{"formula": "TaHf₂C₃", "sg": "Immm, No. 71", "xc": "PET-OMat-S (machine-learned potential)", "remark": "without LO-TO splitting", "highest optical phonon frequency at Γ [cm⁻¹]": 643}
{"formula": "Lu₂ScAlO₆", "sg": "P4/mmm, No. 123", "xc": "SevenNet-0 (machine-learned potential)", "remark": "without LO-TO splitting", "highest optical phonon frequency at Γ [cm⁻¹]": 843}
{"formula": "GeSb₂S₄", "sg": "I4̄m2, No. 119", "xc": "LDA", "remark": "without LO-TO splitting", "highest optical phonon frequency at Γ [cm⁻¹]": 225}
{"formula": "MgCuGaAl₃O₈", "sg": "R3m, No. 160", "xc": "MACE-MPA-0 (machine-learned potential)", "remark": "without LO-TO splitting", "highest optical phonon frequency at Γ [cm⁻¹]": 704}
{"formula": "B2 YRh", "sg": "Pm3̄m, No. 221", "xc": "r2SCAN", "remark": "without LO-TO splitting", "highest optical phonon frequency at Γ [cm⁻¹]": 147}
{"formula": "Ti₄NbN₅", "sg": "R3̄m, No. 166", "xc": "GFN1-xTB (tight binding)", "remark": "without LO-TO splitting", "highest optical phonon frequency at Γ [cm⁻¹]": 474}
{"formula": "Y₄As₃F₃", "sg": "P2/m, No. 10", "xc": "SevenNet-0 (machine-learned potential)", "remark": "without LO-TO splitting", "highest optical phonon frequency at Γ [cm⁻¹]": 421}
{"formula": "CoCu₂Sn", "sg": "P4mm, No. 99", "xc": "PET-OMat-S (machine-learned potential)", "remark": "without LO-TO splitting", "highest optical phonon frequency at Γ [cm⁻¹]": 207}
{"formula": "Zr8Al2C3N3", "sg": "P-3m1", "xc": "MACE-MPA-0 (machine-learned potential)", "remark": "without LO-TO splitting", "highest optical phonon frequency at Γ [cm⁻¹]": 553}
{"formula": "In₃AsSb₂", "sg": "I4̄m2, No. 119", "xc": "PBEsol", "remark": "without LO-TO splitting", "highest optical phonon frequency at Γ [cm⁻¹]": 194}
{"formula": "Hg3BN3", "sg": "P4/mmm", "xc": "r2SCAN", "remark": "without LO-TO splitting", "highest optical phonon frequency at Γ [cm⁻¹]": 1644}
{"formula": "Ba₂LaTi₃O₉", "sg": "P3̄m1, No. 164", "xc": "PET-OMat-S (machine-learned potential)", "remark": "without LO-TO splitting", "highest optical phonon frequency at Γ [cm⁻¹]": 665}
{"formula": "SrVBi₂", "sg": "I4/mmm, No. 139", "xc": "SevenNet-0 (machine-learned potential)", "remark": "without LO-TO splitting", "highest optical phonon frequency at Γ [cm⁻¹]": 175}
{"formula": "elpasolite Cs₂LiLaCl₆", "sg": "Fm3̄m, No. 225", "case": "under 4 GPa pressure", "xc": "PBE", "remark": "without LO-TO splitting", "highest optical phonon frequency at Γ [cm⁻¹]": 310}
{"formula": "Ta2VMn", "sg": "P2/m", "xc": "MACE-MPA-0 (machine-learned potential)", "remark": "without LO-TO splitting", "highest optical phonon frequency at Γ [cm⁻¹]": 227}
{"formula": "alpha-CoSO₄", "case": "under 1.5 GPa pressure", "xc": "PET-OMat-S (machine-learned potential)", "remark": "without LO-TO splitting", "highest optical phonon frequency at Γ [cm⁻¹]": 1160}
{"formula": "ReMoO6", "sg": "P4mm", "xc": "PET-OMAD-S (machine-learned potential)", "remark": "without LO-TO splitting", "highest optical phonon frequency at Γ [cm⁻¹]": 956}
{"formula": "TiTa", "sg": "Cmmm", "case": "-2.4% uniaxial strain along [100]", "xc": "EAM (force field)", "remark": "without LO-TO splitting", "highest optical phonon frequency at Γ [cm⁻¹]": 246}
{"formula": "Ga₄Te₂SeS", "sg": "P3m1, No. 156", "xc": "LDA", "remark": "without LO-TO splitting", "highest optical phonon frequency at Γ [cm⁻¹]": 303}
{"formula": "TiTaRu₂", "sg": "P4/mmm, No. 123", "case": "under 4 GPa pressure", "xc": "r2SCAN", "remark": "without LO-TO splitting", "highest optical phonon frequency at Γ [cm⁻¹]": 280}
{"formula": "Sn₂Ge₂Se₃Te₃", "sg": "Cm, No. 8", "xc": "PET-OMat-S (machine-learned potential)", "remark": "without LO-TO splitting", "highest optical phonon frequency at Γ [cm⁻¹]": 198}
{"formula": "In₃PAs₂", "sg": "Imm2, No. 44", "xc": "PET-OMat-S (machine-learned potential)", "remark": "without LO-TO splitting", "highest optical phonon frequency at Γ [cm⁻¹]": 292}
{"formula": "Li₆S₂HI", "sg": "C2, No. 5", "xc": "PBEsol", "remark": "without LO-TO splitting", "highest optical phonon frequency at Γ [cm⁻¹]": 1038}
{"formula": "Re", "sg": "P6₃/mmc, No. 194", "case": "uniaxially strained by +2% along [0001]", "xc": "PET-MAD-S 1.6 (machine-learned potential)", "remark": "without LO-TO splitting", "highest optical phonon frequency at Γ [cm⁻¹]": 149}
{"formula": "rutile GeO2", "sg": "P42/mnm", "case": "started as Pnnm", "xc": "PBE", "remark": "without LO-TO splitting", "highest optical phonon frequency at Γ [cm⁻¹]": 786, "experiment": "highest zone-centre phonon = 873 cm⁻¹ (rutile-type, 300 K, micro-Raman spectroscopy)"}
{"formula": "BaCaHf₂O₆", "sg": "P4/mmm, No. 123", "xc": "PBE", "remark": "without LO-TO splitting", "highest optical phonon frequency at Γ [cm⁻¹]": 799}
{"formula": "ScBP2", "sg": "Amm2", "xc": "SevenNet-0 (machine-learned potential)", "remark": "without LO-TO splitting", "highest optical phonon frequency at Γ [cm⁻¹]": 832}
{"formula": "In₂Ga₂Se₃Te", "sg": "Cm, No. 8", "xc": "PBE+D3(BJ)", "remark": "without LO-TO splitting", "highest optical phonon frequency at Γ [cm⁻¹]": 276}
{"formula": "Al₄P₂AsSb", "sg": "P4̄2m, No. 111", "case": "uniaxially strained by -2.4% along [110]", "xc": "GFN1-xTB (tight binding)", "remark": "without LO-TO splitting", "highest optical phonon frequency at Γ [cm⁻¹]": 404}
{"formula": "LiLu₄ScS₈", "sg": "F4̄3m, No. 216", "xc": "PET-OMat-S (machine-learned potential)", "remark": "without LO-TO splitting", "highest optical phonon frequency at Γ [cm⁻¹]": 335}
{"formula": "NbSe2", "case": "sheet, +1.5% biaxial strain in its plane", "xc": "MACE-MPA-0 (machine-learned potential)", "remark": "without LO-TO splitting", "highest optical phonon frequency at Γ [cm⁻¹]": 287}
{"formula": "Al₂PAs", "sg": "R3m, No. 160", "xc": "PBEsol", "remark": "without LO-TO splitting", "highest optical phonon frequency at Γ [cm⁻¹]": 416}